Simulation summary

Within RPBE, the (110) surface of anatase-type ZrO2 [I41/amd] (5.6 Å film) (remark: doubtful: it includes the strain energy of another functional's geometry) is found to have a surface energy of 1.1 J/m². When ZrO2 (monoclinic, P21/c) is measured, the mean surface energy is 2.9 J/m² (surface enthalpy, hydrated surface, averaged over facets, calorimetry on nanoparticles).

Within optB86b-vdW, orthorhombic ordered NiGe0.5Si0.5 (010) [Pmc21, #26] (thickness t = 11.3 Å) is found to have a density of states within about 0.2 eV of the Fermi level of 0.517 states/eV per atom.

Within HSE06+D3(BJ)-ATM, tetragonal ordered Sn0.5Si0.5O2 (100) [P-421m, #113] (thickness t = 11.3 Å) is found to have an electron affinity of 5.0 eV.

Within PET-MAD-S 1.6 (machine-learned potential), B3 MgO is found to have a volume of 12 Å³ per atom. Experimentally, MgO (Fm-3m) has a volume of 9.34 Å³/atom (diffraction).

orthorhombic CSi (100) [Pmma, #51] (thickness t = 7.5 Å) was studied in r²SCAN, where its work function equals 4.7 eV. Experiment gives CSi (phase not stated) a work function of 3.5 eV (apparent (Richardson) work function, thermionic emission).

Within r²SCAN, Pb replacing As (Pb_As) in hexagonal As2In2Sr [P63/mmc, #194] (site fraction 1/12) is found to have a lattice constant a of 4.303 Å, a lattice constant c of 18.14 Å, a mean distance from the doped site to its 3 nearest neighbours of 2.838 Å and a change in volume per atom of 1.850 %.

Within PBEsol, monoclinic AsIn3P2 [Pm, #6] is found to have a mean distance from As to its 4 nearest neighbours of 2.618 Å.

Within PET-OMat-S (machine-learned potential), cuprite-type Ag2O (111) (thickness t = 8.1 Å) is found to have a surface energy of 0.5 J/m².

The (11-20) surface of SnGe2SeTe2 [P3m1] (6.2 Å film) was studied in LDA, where its electron affinity equals 4.5 eV.

Within PBEsol, hcp Cs (0001) (thickness t = 4.4 Å) is found to have a work function of 2.2 eV. In experiments on Cs (A2 (bcc), Im-3m), the work function is 1.94 eV (photoelectric).

Within PBE, rhombohedral CNZr2 (10-10) [R-3m, #166] (thickness t = 4.7 Å) is found to have a density of states within about 0.2 eV of the Fermi level of 0.548 states/eV per atom.

Neutral interstitial F (F_i) in rutile F2Ni (24-atom simulation cell) was studied in LDA+U, where its net spin moment of the cell equals 1 μB and its largest spin moment on one atom equals 1.965 μB.